First-principles data

1. indium(II) selenide, two-dimensional structure, two layers, turned 180°, Se over In: PBE+D4 calculated band gap 1.07 eV
2. InGa2P3 (space group P3m1): PBE0@PBE calculated band gap 2.52 eV
3. PdAuSn4Bi4 (space group P2221), 2 + 2 superlattice: PBE calculated band gap 0.00 eV
4. CoPtPdNi (space group Pmmm): LDA calculated band gap 0.00 eV
5. CoCu (space group P4/mmm), 3 + 3 superlattice: LDA (VWN) calculated band gap 0.00 eV
6. chalcopyrite cadmium germanium diarsenide: HSEsol calculated band gap 0.37 eV; vs measured: band gap = 0.57 eV
7. ordered Rb2K0.5Na0.5AuO (space group P4/mmm), 1 + 1 superlattice: PBE+D3 calculated band gap 0.31 eV
8. ordered Al0.5Ga0.5N (space group Pca21), 2 + 2 superlattice: HSE06@PBE calculated band gap 4.11 eV
9. ordered In0.5Al0.5Sb0.5As0.5 (space group P3m1), 1 + 1 superlattice: PBEsol0 (remark: doubtful: the run may have ended in a false, metastable or unconverged electronic or spin state) calculated band gap 0.36 eV
10. ordered Ge0.5Sn0.25Si0.25O2 (space group P1), 1 + 1 superlattice: PBEsol (remark: doubtful) calculated band gap 2.98 eV
11. HfBiZn (space group Pmmn), 2 + 2 superlattice: LDA calculated band gap 0.00 eV
12. HgPbMg2Se4 (space group P3m1), 1 + 1 superlattice: PBEsol calculated band gap 0.77 eV